Computed values

CuPt-ordered GaP0.5As0.5, fixed Al2PAs cell / GFN1-xTB (tight binding) / Hill shear modulus: 37.92 GPa / E_Hill: 100.0 GPa / elastic constant C11: 151.0 GPa / elastic constant C12: 67.27 GPa / elastic constant C13: 58.60 GPa / elastic constant C33: 158.0 GPa
4H-SiC in P63mc, -1% uniaxial strain along [0001] / PBEsol (remark: without LO-TO splitting) / maximum zone-center phonon frequency (no LO-TO splitting): 924 cm⁻¹ [measured: unstrained SiC (3C (zinc blende), F-43m): highest zone-centre phonon = 797.5 cm⁻¹ (292 K, FTIR reflectance)]
BiSbSe3 in Cm / PBE+D3(BJ) / average volume per atom: 26.8 A^3/atom
ordered GaSe0.625S0.375 in P3m1 / HSE06@PBE / calculated band-gap energy: 1.91 eV
NbW2Mo in P2/m / PET-OMAD-S (machine-learned potential) / average volume per atom: 16.0 A^3/atom
TaNbC in P3m1 / AM05 / E_form: -0.61 eV per atom
LaLuAl2O6 in R32, biaxially strained by +3% in the (0001) plane / PBE0@PBE / calculated band-gap energy: 7.11 eV
GaAlAsSb in R3m, strained +1.5% in shear between [1-100] and [11-20] / PBEsol / wavenumber of the lowest-lying optical phonon at the Brillouin zone centre (negative if imaginary): 51.91 cm⁻¹